Computed values

2H-GeC, input structure: wurtzite (B4) by LDA (remark: doubtful: it includes the strain energy of another functional's geometry) => energy relative to the P63mc structure 3.36 meV/atom
Zr$_{2}$W$_{3}$N$_{5}$ [R-3m, No. 166] by PBE => density of states within about 0.2 eV of the Fermi level 0.520 states/eV per atom
ordered W$_{0.5}$Mo$_{0.5}$N [Imm2, No. 44], +0.5% [010] uniaxial strain by MACE-MPA-0 (machine-learned potential) => volume 10.0 Å³ per atom
RuNiCo [P3m1, No. 156] by PBEsol (remark: doubtful) => density 10.45 g/cm³, mean distance to the nearest neighbour 2.488 Å, lattice constant a 2.558 Å, lattice constant c 6.132 Å, mean distance from the Ni site to its 12 nearest neighbours 2.539 Å
Pd$_{7}$Ga$_{3}$ [C2/m, No. 12], biaxially strained by -1% in the (001) plane by r²SCAN => lattice constant a 13.49 Å, lattice constant b 4.027 Å, lattice constant c 5.533 Å, density 10.90 g/cm³, mean distance to the nearest neighbour 2.525 Å, shortest distance from Ga to its first shell of neighbours 2.504 Å [experimental value: Pd7Ga3 (C2/m): a = 13.595, b = 4.055, c = 5.443 Å (powder XRD, on the paper's own axes)]
TiTaNbC$_{3}$ [I4mm, No. 107], biaxially strained by -0.8% in the (001) plane by MS2 => density of states within about 0.2 eV of the Fermi level 0.323 states/eV per atom
C$_{5}$Si [P3m1, No. 156], biaxially strained by -1.5% in the (0001) plane by PBEsol => hole mass (harmonic mean over directions) 0.534 m_e, energy relative to the unstrained cell 8.560 meV/atom, mean in-plane stress, positive in tension -12.85 GPa
ordered Mo$_{0.5}$W$_{0.5}$Co$_{2}$ [P-6m2, No. 187] by PET-OMat-S (machine-learned potential) => bulk modulus 212 GPa
KScHf$_{2}$O$_{6}$ [Amm2, No. 38] by r²SCAN => lattice constant a 8.136 Å, lattice constant b 5.659 Å, lattice constant c 5.919 Å, density 6.544 g/cm³, mean distance to the nearest neighbour 2.085 Å
ordered Sn$_{0.5}$Ge$_{0.5}$Se$_{0.5}$Te$_{0.5}$ [Pm, No. 6], sheared by +3.6% between the [100] and [010] axes by r²SCAN+rVV10 => mean distance to the nearest neighbour 2.669 Å, shortest distance from Ge to its first shell of neighbours 2.528 Å, longest distance from Ge to its first shell of neighbours 2.773 Å
AuHO$_{2}$, free-standing 2D crystal, uniaxially strained by -1.5% along a shortest lattice vector by PBE => lattice constant b 4.613 Å, height between the outermost atoms 1.149 Å, shortest distance from H to its first shell of neighbours 1.064 Å, longest distance from H to its first shell of neighbours 1.064 Å, transverse strain in the plane 0.553 %
Li$_{2}$Se [Fm-3m, No. 225] by PW91 => volume 18.4 Å³ per atom [experimental value: volume = 18.05 Å³/atom (diffraction)]
CsInCl$_{2}$ [Cmcm, No. 63] by PET-OMat-S (machine-learned potential) => lowest optical phonon at the zone centre (negative if imaginary) -46.11 cm⁻¹
Sc$_{3}$GaO$_{6}$ [R32, No. 155], R32-ordered, unlike-pair fraction 50% by LDA => energy relative to the R3 order 7.697 meV/atom
Hg3Se2Te [P-3m1] by r²SCAN => density 9.725 g/cm³, mean distance to the nearest neighbour 2.908 Å, lattice constant a 4.138 Å, lattice constant c 10.22 Å, mean distance from the Hg site to its 6 nearest neighbours 2.935 Å
In$_{3}$P$_{2}$Sb [C222, No. 21] by PET-OMAD-S (machine-learned potential) => bulk modulus 55 GPa
ordered Ba$_{0.5}$Sr$_{0.5}$HfO$_{3}$ [P4/mmm, No. 123], +2.4% [110] uniaxial strain by PBEsol => uniaxial stress, positive in tension 6.720 GPa
WC-type MoN [P-6m2, No. 187], (0001) in-plane biaxial strain of +3%, no out-of-plane cell relaxation by PBE => density of states within about 0.2 eV of the Fermi level 0.614 states/eV per atom, mean Fermi velocity 5.617 10⁵ m/s, energy relative to the unstrained cell 40.81 meV/atom, mean in-plane stress, positive in tension 19.63 GPa
AgCoO$_{2}$ [R-3m, No. 166], +1.5% uniaxial deformation along [0001], cell otherwise fixed by CHGNet 0.3.0+D3(BJ) (machine-learned potential) => lowest optical phonon at the zone centre (negative if imaginary) 55.75 cm⁻¹
RbNb2O6 [Fd-3m], on the lattice of RbW2O6 by LDA => density of states within about 0.4 eV of the Fermi level 0.535 states/eV per atom
LaGa$_{2}$N$_{3}$ [P-3m1, No. 164] by PET-OMat-S (machine-learned potential) => elastic constant C11 200.8 GPa, elastic constant C12 106.8 GPa, elastic constant C13 77.36 GPa, elastic constant C33 306.2 GPa, elastic constant C44 49.31 GPa
Ti$_{5}$S$_{8}$ [C2/m, No. 12] by r²SCAN => lattice constant a 11.54 Å, lattice constant b 6.881 Å, lattice constant c 8.233 Å, density 3.491 g/cm³, mean distance to the nearest neighbour 2.421 Å, β of the conventional cell 133.8 °
alpha-quartz SiO2 [P3221], -0.8% biaxial strain in the (0001) plane by PBEsol => calculated smallest direct gap 6.091 eV [experimental value: unstrained SiO2 (P42/mnm): optical gap = 8.75 eV (single crystal, 290 K, optical absorption threshold)]
ZrVWC$_{2}$ [R3m, No. 160], (0001) in-plane biaxial strain of +2.4%, no out-of-plane cell relaxation by PBEsol => mean distance to the nearest neighbour 2.148 Å, shortest distance from Zr to its first shell of neighbours 2.241 Å, longest distance from Zr to its first shell of neighbours 2.241 Å
ordered Hf$_{0.5}$Ti$_{0.5}$N [P-6m2, No. 187], +2% uniaxial deformation along [1-100], cell otherwise fixed by PBE => density of states within about 0.2 eV of the Fermi level 0.282 states/eV per atom, energy relative to the unstrained cell 6.528 meV/atom, uniaxial stress, positive in tension 9.469 GPa
LiCoF$_{4}$ [P2$_{1}$/c, No. 14] by MACE-MPA-0 (machine-learned potential) (remark: not the ground state) => lowest optical phonon at the zone centre (negative if imaginary) 73.66 cm⁻¹
TiMoC2 [R-3m], +1.2% uniaxial strain along [0001] by r²SCAN => volume 10.3 Å³ per atom
HfZr2TiO8 [C222], +2% biaxial strain in the (001) plane by PBEsol => mean electron effective mass 0.88 electron masses
α-GeSe [Pnma], -1.5% uniaxial strain along [001] by MS2 => mean electron effective mass 0.23 electron masses
Ba4SrO5 [I4/mmm] by SevenNet-0 (machine-learned potential) => volume 21.3 Å³ per atom
SrAu$_{2}$As$_{2}$ [P4/nmm, No. 129] by PET-OMat-S (machine-learned potential) => volume 22.8 Å³ per atom
Ga$_{2}$AlSbAs$_{2}$ [Cm, No. 8], biaxially strained by +1% in the (001) plane by PET-MAD-S 1.6 (machine-learned potential) => volume 25.1 Å³ per atom